Computed values

We ran vdW-DF-cx on Co2Ag3Al3 (space group P4/mmm, no. 123) (P = 5 GPa) and found that its net magnetic moment is 0.07 μB per atom.

We ran PBEsol on LiOsAs2O6 (space group R3, no. 146) and found that its net magnetic moment is 0.30 μB per atom.

When Ga8P4As3Sb (space group P3m1) (+1% uniaxial strain along [11-20]) is calculated with optPBE-vdW, the energy relative to the unstrained cell is 0.715 meV/atom and the uniaxial stress, positive in tension is 1.043 GPa.

When ZrPdSi (space group Pnma, no. 62) (biaxial ε∥ = +3%, (001) plane) is calculated with r2SCAN, the volume is 17.1 Å³ per atom.

We ran PBEsol on RuPdNi2B2 (space group Fmm2, no. 42) (biaxial ε∥ = -0.8%, (010) plane) and found that its theoretical band gap is 0.00 eV.

We ran r2SCAN on Ba2Mo2CO5 (space group P4/mmm, no. 123) and found that its formation energy is -2.13 eV per atom.

We ran AM05 on SrNiO3 (strontium nickelate) (space group P6_3mc, no. 186) and found that its volume is 11.9 Å³ per atom.

We ran PET-MAD-S 1.6 (machine-learned potential) on InGa3As3Sb (space group P3m1, no. 156) (in the unit cell of InGa3P3Sb) and found that its elastic constant C44 is 26.16 GPa, its Poisson's ratio (Hill average) is 0.325, its longitudinal speed of sound in a polycrystal is 4.663 km/s, its transverse speed of sound in a polycrystal is 2.373 km/s and its elastic Debye temperature is 275.8 K.

Experiment gives C18H10Cl2O2S2 (P-1) a volume of 11.20 Å³/atom (130 K, diffraction). When C18H10Cl2O2S2 (space group P-1, no. 2) is calculated with HSE06+D3(BJ), the volume is 11.1 Å³ per atom.

We ran HSE06 on NiAs-type PtSb (space group P63/mmc) and found that its elastic Debye temperature is 188.2 K.

We ran HSE06 on Y2IrZn (space group P4/mmm, no. 123) and found that its theoretical band gap is 0.00 eV.

When Hf2W2N3 (space group Imm2, no. 44) is calculated with PBEsol, the formation energy is -0.99 eV per atom.